Computed values

Task: estimate the PET-OMat-S (machine-learned potential) result for Ta3Al5 in P4/mmm, tetragonal.
Answer: bulk modulus B 140 GPa

Task: estimate the DFT-PBEsol result for L12 HfRh3.
Answer: bulk modulus B 249 GPa

Q: What does DFT-PBEsol give for NbMoN2 in P6_3/mmc, hexagonal?
A: The bulk modulus B is 358 GPa.

Task: estimate the PET-OMAD-S (machine-learned potential) result for fcc Li.
Answer: bulk modulus B 13 GPa
Experiment gives Li (bcc, Im-3m) a bulk modulus of 12.1 GPa (single crystal, from stiffness constants).

Q: What does PET-OMat-S (machine-learned potential) give for RhCuAl2 in P4/mmm, tetragonal?
A: The bulk modulus B is 147 GPa.

Q: What does DFT-PBEsol give for TiCuAl4 in I4/mmm, tetragonal?
A: The bulk modulus B is 83 GPa.

Q: What does DFT-PBEsol give for BeTe in F-43m, cubic (-1% axial strain in the [111] direction)?
A: The bulk modulus B is 63 GPa.
Experimentally, unstrained BeTe (zinc blende (B3), F-43m) has a bulk modulus of 66.8 GPa (powder, 300 K).

Task: estimate the DFT-PBEsol result for bcc Ta (P = 12 GPa).
Answer: bulk modulus B 251 GPa
Experiment gives Ta (bcc, Im-3m) at ambient pressure a bulk modulus of 194 GPa (ultrasonic measurement).

Task: estimate the DFT-PBEsol result for BaGaSiH in Cm, monoclinic.
Answer: bulk modulus B 53 GPa

Q: What does DFT-PBEsol give for Al2AsSb in P-4m2, tetragonal (+1% (001) biaxial strain)?
A: The bulk modulus B is 59 GPa.

Task: estimate the DFT-PBEsol result for AlBN2 in P-4m2, tetragonal (+2% (110) biaxial strain).
Answer: bulk modulus B 246 GPa

Q: What does PET-OMAD-S (machine-learned potential) give for cubic PtBi2?
A: The bulk modulus B is 88 GPa.

Task: estimate the DFT-PBEsol result for GaAlN2 in P3m1.
Answer: bulk modulus B 196 GPa

Q: What does DFT-PBEsol give for B3 AlSb (P = 4 GPa)?
A: The bulk modulus B is 71 GPa.
Experimentally, AlSb (zincblende, F-43m) at ambient pressure has a bulk modulus of 58.2 GPa.

Task: estimate the DFT-PBEsol result for gamma-MoC (P = 10 GPa).
Answer: bulk modulus B 415 GPa

Task: estimate the DFT-PBEsol result for cristobalite-like BPO4 (+1.5% (110) biaxial strain).
Answer: bulk modulus B 53 GPa
When BPO4 (I-4) is measured, the bulk modulus is 56 GPa (powder, high-pressure X-ray diffraction).

Task: estimate the DFT-PBEsol result for ZrScRu2 in P4/mmm.
Answer: bulk modulus B 182 GPa

Task: estimate the PET-OMat-S (machine-learned potential) result for B2 BePd in Pm-3m.
Answer: bulk modulus B 171 GPa

Task: estimate the DFT-PBE result for CsCl-type LiAg.
Answer: bulk modulus B 42 GPa

Q: What does DFT-PBEsol give for TiNbCN in P3m1, trigonal?
A: The bulk modulus B is 278 GPa.

Task: estimate the DFT-r2SCAN result for Li3Cu in Pm-3m, cubic.
Answer: bulk modulus B 27 GPa

Task: estimate the DFT-PBEsol result for MoH2 in Fm-3m, cubic.
Answer: bulk modulus B 226 GPa

Q: What does DFT-PBE give for cubic Li2S?
A: The bulk modulus B is 41 GPa.
Experiment gives it a bulk modulus of 52 GPa.

Q: What does DFT-PBEsol give for atokite (Pd3Sn)?
A: The bulk modulus B is 179 GPa.

Q: What does DFT (LDA) give for ScY2AlN4 in Cmmm?
A: The bulk modulus B is 191 GPa.

Q: What does DFT (LDA) give for half-Heusler HfPtGe in F-43m?
A: The bulk modulus B is 174 GPa.

Task: estimate the DFT-PBEsol result for SrGaSiH in P3m1 (+3.6% biaxial strain in the (0001) plane).
Answer: bulk modulus B 43 GPa

Q: What does DFT-PBE give for rock-salt TaC?
A: The bulk modulus B is 327 GPa.
In experiments on it, the bulk modulus is 283 GPa (rock salt, single crystal, from measured single-crystal elastic constants).

Q: What does DFT-PBEsol give for Li3Au in Fm-3m?
A: The bulk modulus B is 38 GPa.

Task: estimate the DFT-PBEsol result for D022 NbAl3.
Answer: bulk modulus B 134 GPa

Task: estimate the DFT-PBEsol result for Al2PSb in P-4m2, tetragonal.
Answer: bulk modulus B 67 GPa

Q: What does DFT-PBEsol give for WSiC2 in R3m, rhombohedral?
A: The bulk modulus B is 234 GPa.